When ScBiSb2Se3Te3 [Pm] is calculated with SevenNet-0 (machine-learned potential), the bulk modulus K is 12 GPa.
We ran WC on the (0001) surface of ZnAg3 [P63/mmc] (9.3 Å film) (remark: doubtful) and found that its N(E) within ~0.2 eV of E$_{F}$ is 0.310 states/eV per atom.
We ran DFT (PBEsol) on a (110)-oriented film of HfCo (about 9 Å thick, with Fe for the outermost Hf) and found that its N(E) within ~0.2 eV of E$_{F}$ is 0.878 states/eV per atom, its DOS spin polarization near E$_{F}$ is -34.61 % and its maximum local spin moment is 2.885 μB.
When Ta$_{2}$Nb$_{2}$AsP$_{3}$ [#8] is calculated with DFT (PBE), the bulk modulus K is 189 GPa.
We ran DFT (PBE) on CuPt-ordered Ga$_{2}$PAs(11$\bar{2}$0) surface [#160] (5.8 Å film) and found that its conduction band minimum below the vacuum level is 5.0 eV.
When a 2D sheet of PbSn$_{2}$O$_{3}$ [#11] (2 layers) is calculated with PBE+D3(BJ), the valence band maximum below the vacuum level is 4.1 eV.
When $\mathrm{Cl_{O}}$ (next to 1 Ti) in tetragonal PbTiO$_{3}$ (8.33% Cl) is calculated with DFT (PBEsol), the unit cell dimension a is 3.891 Å, the lattice parameter c is 4.542 Å, the mean separation between the doped site and its nearest neighbour (NN) is 2.376 Å and the relative variation of the volume per atom is 9.246 %.
We ran DFT (PBEsol) on FeCo$_{3}$(1 1 1) surface [#221] (6.0 Å film) and found that its E$_{vac}$ − E$_{F}$ is 5.1 eV.
When a (10$\bar{1}$0)-oriented film of NbN (about 8 Å thick, with Ta for the outermost Nb) is calculated with DFT (PBEsol), the E$_{vac}$ − E$_{F}$ is 4.0 eV.
We ran HSE06@PBE on the (100) surface of Mg2Cd2HgTeSe4 [C2] (4.8 Å film) and found that its valence band maximum below the vacuum level is 6.2 eV.
When the (111) surface of diamond cubic Si [Fd-3m] (12.6 Å film, hydrogen-capped) is calculated with hybrid DFT (HSE06), the calculated E$_{gap}$ is 1.6 eV. When bulk Si (cubic, Fd-3m) is measured, the band gap is 1.11 eV.
We ran DFT (PBE) on Ga$_{3}$PAsSb(11$\bar{2}$0) surface [#156] (6.1 Å film) and found that its conduction band minimum below the vacuum level is 4.8 eV.
When WVS2Se2 [P3m1, no. 156] is calculated with LDA (VWN) (remark: doubtful: the smearing may have much effect on the result), the DOS spin polarization near E$_{F}$ is -0.84 % and the maximum local spin moment is 0.149 μB.
When MnCoPdNi(1 1 0) surface [#25] (6.5 Å film) is calculated with DFT (PBE), the N(E) within ~0.2 eV of E$_{F}$ is 0.945 states/eV per atom, the DOS spin polarization near E$_{F}$ is -67.81 % and the maximum local spin moment is 3.823 μB.
When Ga substituting for Sn (site 3 of 3) in Sn3GeSi2N8 [Pm] (1 in 6) is calculated with DFT (PBEsol), the unit cell dimension a is 7.897 Å, the cell length b is 3.159 Å, the lattice parameter c is 7.981 Å, the average bond length at the dopant site (4 nearest neighbors) is 1.909 Å and the relative variation of the volume per atom is -2.571 %.
When $\mathrm{V_{Al}}^{0}$ (4-fold site) in Al$_{4}$SiO$_{8}$ [#12] (26-atom cell) is calculated with PBE+D3(BJ), the total spin moment m$_{s}$ of the cell is 3 μB and the maximum local spin moment is 0.631 μB.
When $\mathrm{Fe_{W}}$ (site 1 of 2) in W$_{3}$MoSi$_{8}$ [#65] (1 in 9) is calculated with DFT (r2SCAN), the N(E) within ~0.4 eV of E$_{F}$ is 0.105 states/eV per atom, the DOS spin polarization near E$_{F}$ is 14.21 %, the total spin moment m$_{s}$ of the cell is 2.023 μB and the maximum local spin moment is 1.950 μB.
When $\mathrm{Ta_{W}}$ in 2H-WSe$_{2}$ (under +0.8% of biaxial strain in the (0001) plane, 25% Ta) is calculated with MS2 (remark: doubtful), the total spin moment m$_{s}$ of the cell is 0.208 μB and the maximum local spin moment is 0.104 μB.
We ran PBE0@PBE on the (010) surface of monoclinic HfO2 [P21/c] (10.4 Å film) and found that its calculated minimum direct band gap is 4.045 eV. In experiments on bulk HfO2 (monoclinic, P21/c), the smallest direct gap is 5.61 eV (powder, 300 K, diffuse reflectance).
We ran HSE06@PBE on CdGeHf$_{2}$Cl$_{12}$ [#166] and found that its calculated E$_{gap}$ is 4.7 eV.
When PdNiSi$_{2}$ [#11] is calculated with PET-OMat-S (machine-learned potential), the lowest optical-branch frequency at the BZ center (negative for an imaginary mode) is 116.1 cm⁻¹.
When the (100) surface of CdZn4Se5 [I-4m2] (4.0 Å film) is calculated with PET-OMat-S+D3(BJ) (machine-learned potential), the surface energy is 0.4 J m-2.
When rutile VO2 [P42/mnm] is calculated with DFT (PBEsol), the volume is 10 Å³/atom. Measurements on VO2 (P42/mnm) find a volume of 9.77 Å³/atom (diffraction).
We ran DFT (PBE) on a 2D sheet of GaSe and found that its mean nearest-neighbour distance is 2.480 Å, its out-of-plane distance between the outermost atoms is 5.313 Å, its unit cell dimension a is 3.822 Å, its cell length b is 22.53 Å and its average distance d$_{avg}$ from Se to the 3 nearest atoms is 2.508 Å.
We ran DFT (PBEsol) on the (010) surface of ZrGe2 [Cmcm] (14.9 Å film) and found that its N(E) within ~0.2 eV of E$_{F}$ is 0.324 states/eV per atom.
We ran DFT (PBEsol) on CdZnSeTe(11$\bar{2}$0) surface [#160] (6.4 Å film) and found that its valence band maximum below the vacuum level is 5.4 eV.
We ran DFT (r2SCAN) on the (010) surface of Si5C2Ge3 [Cm] (5.3 Å film) (remark: doubtful: it includes the strain energy of another functional's geometry) and found that its surface energy is 1.1 J m-2.
We ran DFT (r2SCAN) on hexagonal antiperovskite LiBa$_{3}$N and found that its volume is 41 Å³/atom.
We ran DFT (PBE) on FePtAs [#189] and found that its calculated E$_{gap}$ is 0.0 eV.
When Zn$_{3}$AlGaO$_{6}$ [#6] is calculated with hybrid DFT (HSE06) (remark: doubtful: it includes the strain energy of another functional's geometry), the energy relative to the composition-weighted average of Zn$_{3}$Ga$_{2}$O$_{6}$ and Zn$_{3}$Al$_{2}$O$_{6}$ in their R3m forms is 0.595 meV atom⁻¹.
When löllingite-type RuAs$_{2}$ is calculated with DFT (PBEsol), the heat of formation is -0.4 eV per atom.
We ran r2SCAN+rVV10 on $\mathrm{V_{P}}^{0}$ (site 5 of 8) in In$_{2}$GaAlP$_{4}$ [#8] (32-atom cell, from the pure elements) (remark: doubtful: it includes the strain energy of another functional's geometry) and found that its formation energy is 2.6 eV.